HgCd2SeTe2 [P3m1] by PBE+D3(BJ) (remark: doubtful: it includes the strain energy of another functional's geometry) -> heat of formation -0.3 eV per atom
inverse spinel magnesium gallate [Imma] by DFT-PBE -> computed lowest direct band-gap energy E_dir 2.748 eV
MoNI [P-6m2], at 1.5 GPa by DFT-PBE -> N(E) within ~0.2 eV of EF 0.477 states/eV per atom
EuVGe3 [P63/mmc] by PBE+U -> largest on-site spin moment 6.690 μB
LiMoN2 [R3m], -1% biaxial strain in the (10-10) plane by DFT-PBE -> cell parameter a 2.904 Å, length of lattice vector c 15.85 Å, crystal density 5.675 g/cm^3, mean distance to the closest neighbouring atom 2.082 Å, distance from nitrogen to the closest atom in its first coordination shell 2.066 Å, distance from N to its farthest first-shell neighbor 2.449 Å [experimental value: unstrained LiMoN2 (R3m): a = 2.867, c = 15.801 Å (powder, neutron diffraction)]
WNbSe4, 2D sheet by MACE-MPA-0 (machine-learned potential) -> heat of formation -0.7 eV per atom
Cd3Se2Te [P3m1], ordered, space group P3m1, 17% unlike pairs by DFT-PBEsol -> volume 30 Å^3/atom
RuFe2Pd [P4/mmm], -2.4% biaxial strain in the (001) plane by DFT-PBE (remark: doubtful) -> cell parameter a 2.976 Å, length of lattice vector c 6.088 Å, crystal density 9.832 g/cm^3, mean distance to the closest neighbouring atom 2.579 Å, distance from iron to the closest atom in its first coordination shell 2.561 Å, distance from Fe to its farthest first-shell neighbor 3.169 Å
B2 ScAg [Pm-3m] by DFT (LDA) -> N(E) within ~0.2 eV of EF 0.880 states/eV per atom, ⟨vF⟩ 4.184 10⁵ m/s
Ga5P2As2Sb [Cm], -1.5% biaxial strain in the (001) plane by GLLB-SC -> computed E_gap 1.1 eV
OsRuAs4 [P2/m], +0.75% uniaxial strain along [001] by GW (G0W0 from PBE) -> computed lowest direct band-gap energy E_dir 1.188 eV
CuO (cupric oxide) [P4/nmm] by WC (remark: doubtful: it includes the strain energy of another functional's geometry) -> ΔE (vs. I4/mmm phase) 44.90 meV atom⁻¹